ReMoS₄ in Pm, 2D sheet, 2 layers thick
functional: PBE+D3(BJ)
WF: 4.38 eV

Co₂W₂CSe(100) slab in Pmn2₁, slab thickness = 5.7 Å
functional: DFT (PBEsol)
WF: 4.69 eV

ZrHf₅N₆(100) slab in C2/m, slab thickness = 14.5 Å
functional: r2SCAN meta-GGA
WF: 3.56 eV

L11 CuPt(11-20) slab in R-3m, slab thickness = 9.6 Å
functional: DFT-LDA
WF: 5.13 eV

carbon (C), 2D sheet
functional: DFT (PBEsol)
remark: doubtful
WF: 4.31 eV

SnSi2CGe2 in P3m1, (11-20) surface, 5.7 Å film
functional: PBEsol+D3(BJ)
remark: doubtful: the cell's symmetry or starting geometry may have kept it from a lower structure
WF: 4.88 eV

AlB2-type ScB2 in P6/mmm, (10-11) surface, 10.7 Å film
functional: DFT (PBEsol)
WF: 3.80 eV
experiment: ScB2 (P6/mmm): work function = 2.8 eV (Richardson value, stabilized emission, thermionic emission)

ordered Co₂Hf₀.₅Zr₀.₅Si₂(010) slab in C2/m, slab thickness = 5.5 Å
functional: r2SCAN meta-GGA
WF: 4.54 eV

Ni₂CoSi₆(100) slab in Immm, slab thickness = 7.6 Å
functional: r2SCAN+rVV10
WF: 5.04 eV

rock-salt indium nitride(001) slab, slab thickness = 11.6 Å
functional: r2SCAN meta-GGA
WF: 4.29 eV

HfSn2TeS4Se, sheet
functional: DFT (PBEsol)
remark: doubtful
WF: 5.45 eV

Al₃Rh(110) slab in P4/mmm, slab thickness = 8.0 Å
functional: DFT (PBEsol)
WF: 4.61 eV

ordered GaSe₀.₆₂₅S₀.₃₇₅, neutral V_Ga (site 1 of 8) in a sheet, supercell of 32 atoms
functional: DFT (PBEsol)
remark: doubtful
WF: 5.96 eV

Ni₃Fe₂Mn(001) slab in P2/m, slab thickness = 12.2 Å
functional: DFT (PBEsol)
WF: 5.00 eV

dhcp Co in P63/mmc, (0001) surface, 4.0 Å film
functional: DFT (PBE)
WF: 4.98 eV
experiment: Co (hcp, P63/mmc): work function = 5.1 eV ((0001) face, 300 K, photoemission)

MoWTa(010) slab in Amm2, slab thickness = 6.8 Å
functional: r2SCAN meta-GGA
WF: 4.80 eV